Simulation summary

| crystal | symmetry | case | method | theoretical bandgap [eV] | lab value |
|---|---|---|---|---|---|
| NiPt2Co(100) | I4/mmm | d_slab = 3.8 Å | r²SCAN+rVV10 | 0.00 | - |
| ordered MoSe0.5Te1.5 | P2/m | 2D sheet, 1 layer thick | r²SCAN | 1.24 | - |
| GaTi3O | Cmcm | - | HSE | 0.00 | band gap = 0 eV (metallic, no gap) |
| Co2Fe8Si(100) | C2/m | d_slab = 6.9 Å | HSE | 0.00 | - |
| InZnLa2(110) | P4/mmm | d_slab = 10.6 Å | rev-vdW-DF2 | 0.00 | - |
| HgIn4As4Se | R3m | (11-20) surface, 8.6 Å film | TM | 1.04 | - |
| Zn2AuMg | I4/mmm | - | HSE | 0.00 | - |
| HoCd2 | P6/mmm | (11-20) surface, 9.8 Å film | GGA-PBEsol | 0.00 | - |